Computed values

[r²SCAN] Y27GeB53 (P-6m2, no. 187): volume = 12.3 Å³/atom
[r²SCAN] TmNi2P2 (I4/mmm, no. 139): volume = 13.6 Å³/atom
[r²SCAN] Er2Co3Si5 (C2/c): volume = 14.3 Å³/atom
[r2SCAN+U] Mn24Si8O32ClF15 (P1): volume = 12.2 Å³/atom
[r2SCAN+rVV10] Ba3Bi2Te2S4 (R-3m, no. 166): volume = 32.3 Å³/atom
[r²SCAN] Na3PdAs3 (C2/m, no. 12): volume = 21.1 Å³/atom
[r2SCAN+rVV10] antifluorite K2Te: volume = 44.7 Å³/atom; vs measured: volume 45.15 Å³/atom (diffraction)
[r²SCAN] AgZn2BO4 (I-42m): volume = 10.4 Å³/atom
[r2SCAN+rVV10] PrTaO4 (P2_1/c, no. 14): volume = 13.3 Å³/atom
[r²SCAN] Ba2ScPt7As3 (I-4m2, no. 119): volume = 19.8 Å³/atom
[r²SCAN] YCoGe (P4/nmm, no. 129), NSP calculation: volume = 18.0 Å³/atom
[HSE06+D3] SrBiS2F (P4/nmm): volume = 21.9 Å³/atom; vs measured: volume 22.98 Å³/atom (300 K, diffraction)
[HSE06] Lu2Mn2O7 (Fd-3m): volume = 10.7 Å³/atom
[HSE06] RbCuO2 (Cmcm, no. 63): volume = 19.6 Å³/atom; vs measured: volume 19.50 Å³/atom (diffraction)
[r²SCAN] HfPt6Pb (P4/mmm, no. 123): volume = 16.7 Å³/atom
[r²SCAN] Ta3Si2 (P4/mbm, no. 127): volume = 15.6 Å³/atom